According to WC, a substitutional Cl impurity at the S site (site 1 of 3) in S3SeZn4 (P3m1, no. 156) (site fraction 1/12) has a calculated widest gap near the Fermi level of 1.655 eV and a calculated gap between filled and empty levels of 0.000 eV.
According to HSE06 hybrid DFT, SnPtS2Se2 (P3m1) (remark: doubtful: the step to a band edge, which was taken from another method's bands, may not hold here) has a calculated widest gap near the Fermi level of 1.047 eV and a calculated gap between filled and empty levels of 1.047 eV.
At the HSE06+D3(BJ) level, 4H-CGe ((0001) biaxial strain, ε∥ = -2%) shows a calculated widest gap near the Fermi level of 2.865 eV and a calculated gap between filled and empty levels of 2.865 eV.
According to HSE06 hybrid DFT, a substitutional C impurity at the P site (site 1 of 2) in BP (P3m1, no. 156) (site fraction 1/18) has a calculated widest gap near the Fermi level of 0.895 eV and a calculated gap between filled and empty levels of 0.000 eV. Experimentally, undoped BP (adamantine, F-43m) has a band gap of 2.0 eV (300 K).
At the PBE+D3 level, a substitutional Al impurity at the Si site in La2O9Si3 (P63/m, no. 176) (site fraction 1/6) (remark: doubtful: the moment doesn't fit the electron count, so bands are partly filled on this k-mesh) shows a calculated widest gap near the Fermi level of 4.528 eV and a calculated gap between filled and empty levels of 0.000 eV.
At the r2SCAN meta-GGA level, AgBi3Na2S6 (P-1, no. 2) shows a calculated widest gap near the Fermi level of 1.204 eV and a calculated gap between filled and empty levels of 1.204 eV.
At the r2SCAN+D3(BJ)-ATM level, a substitutional Al impurity at the Zn site in kesterite Cu2Se4SiZn (site fraction 1/4) shows a calculated widest gap near the Fermi level of 0.995 eV and a calculated gap between filled and empty levels of 0.000 eV. When undoped Cu2Se4SiZn (wurtz-stannite, Pmn21) is measured, the band gap is 2.2 eV (indirect, E parallel to c, extrapolated to 0 K).
According to HSE06 hybrid DFT, a substitutional Ga impurity at the W site in hexagonal S2W (+4.5% biaxial strain in the (0001) plane, 1/8 doping) (remark: doubtful) has a calculated widest gap near the Fermi level of 0.212 eV, a net spin moment of the cell of 0.500 μB and a largest spin moment on one atom of 0.128 μB. In the lab, undoped S2W (P63/mmc) shows a band gap of 1.35 eV (indirect, bulk).
According to DFT-LDA, Al2GaInP4 (R3m, no. 160) has a calculated widest gap near the Fermi level of 1.159 eV and a calculated gap between filled and empty levels of 1.159 eV.
According to HSE06@PBE, β-N4Si3 (P63/m, no. 176) has a calculated widest gap near the Fermi level of 5.784 eV and a calculated gap between filled and empty levels of 5.784 eV. When N4Si3 (amorphous) is measured, the band gap is 5.0 eV (298 K).
According to HSEsol, HfTiO4 (C2/m) has a calculated widest gap near the Fermi level of 5.093 eV and a calculated gap between filled and empty levels of 5.093 eV. Experiment gives HfTiO4 (orthorhombic, Pbcn) an optical gap of 3.42 eV (nanostructure, nanocrystalline sputtered film, allowed indirect transition, optical transmission).
At the PBE0 level, In2N7Sc4Y (Cm, no. 8) shows a calculated widest gap near the Fermi level of 2.656 eV and a calculated gap between filled and empty levels of 2.656 eV.
According to AM05, a neutral As monovacancy (next to 2 Ga and 2 In) in As7Ga3In4 (P1, no. 1) (calculated in a cell of 28 atoms) has a calculated widest gap near the Fermi level of 0.410 eV and a calculated gap between filled and empty levels of 0.000 eV.
At the PBEsol+D3 level, AlGa2N3 (Imm2, no. 44) shows a calculated widest gap near the Fermi level of 2.552 eV and a calculated gap between filled and empty levels of 2.552 eV. As measured, AlGa2N3 (alloy, P63mc) has a band gap of 4.09 eV (film, photoluminescence peak).
According to DFT (PBE), WMoO6 (P4cc) has a calculated widest gap near the Fermi level of 0.627 eV and a calculated gap between filled and empty levels of 0.627 eV.
At the HSE06@PBE level, a neutral O monovacancy (next to 1 Ga and 3 Zn) in AlGaO4Zn (R3m, no. 160) (calculated in a cell of 28 atoms) shows a calculated widest gap near the Fermi level of 2.556 eV and a calculated gap between filled and empty levels of 2.556 eV.
According to DFT (PBEsol), a substitutional La impurity at the Sr site in O6Sr2TiZr (I4/m, no. 87) (site fraction 1/8) has a calculated widest gap near the Fermi level of 2.845 eV and a calculated gap between filled and empty levels of 0.000 eV.
According to HSE06 hybrid DFT, GeN4Si2 (Imma, no. 74) has a calculated widest gap near the Fermi level of 3.240 eV and a calculated gap between filled and empty levels of 3.240 eV.
According to PBE+D3(BJ), Mo4S3Se3Te2 (Pm) has a calculated widest gap near the Fermi level of 0.503 eV and a calculated gap between filled and empty levels of 0.503 eV.
At the r2SCAN meta-GGA level, a substitutional Bi impurity at the Te site (next to 2 Cd, 1 Mg and 1 Zn) in Cd2MgTe4Zn (Amm2, no. 38) (site fraction 1/16) (remark: doubtful: the moment doesn't fit the electron count, so bands are partly filled on this k-mesh) shows a calculated widest gap near the Fermi level of 0.975 eV and a calculated gap between filled and empty levels of 0.000 eV.
At the HSE06+D3(BJ) level, a substitutional Tl impurity at the Cd site (next to 3 S and 1 Te) in Cd2MgS3TeZn (Pm, no. 6) (site fraction 1/8) (remark: doubtful) shows a calculated widest gap near the Fermi level of 0.644 eV.
According to HSE06@PBE, a substitutional As impurity at the P site (site 3 of 6) in AlIn5P6 (Pm, no. 6) (site fraction 1/12) has a calculated widest gap near the Fermi level of 1.305 eV and a calculated gap between filled and empty levels of 1.305 eV.
At the DFT (PBE) level, a neutral H interstitial in YSc2Al2N5 (C2/m) (30-atom cell) (remark: doubtful) shows a calculated widest gap near the Fermi level of 0.505 eV.
According to PBE0@PBE, SiO2 (I-4m2) has a calculated widest gap near the Fermi level of 8.231 eV and a calculated gap between filled and empty levels of 8.231 eV. Experiment gives SiO2 (quartz, P3121) a band gap of 9.0 eV (approximate).